MgY2Cu2 (P4/mbm): calculated and measured properties

### Lattice constant a
| source | value | notes |
|---|---|---|
| DFT-r2SCAN | 7.669 Å | calculated |
| experiment | 7.627 Å | X-ray diffraction |

### Volume
| source | value | notes |
|---|---|---|
| DFT-PBE | 21.78 Å³/atom | calculated |
| r2SCAN+SOC | 21.55 Å³/atom | calculated |
| PET-OMat-S (machine-learned potential) | 21.62 Å³/atom | calculated |
| PET-OMAD-S (machine-learned potential) | 20.82 Å³/atom | calculated |
| DFT-PBEsol | 20.83 Å³/atom | calculated |
| DFT-r2SCAN | 21.57 Å³/atom | calculated |
| r2SCAN+D3(BJ) | 21.08 Å³/atom | calculated |
| experiment | 21.76 Å³/atom | diffraction |

### Lattice constant c
| source | value | notes |
|---|---|---|
| DFT-r2SCAN | 3.665 Å | calculated |
| experiment | 3.741 Å | X-ray diffraction |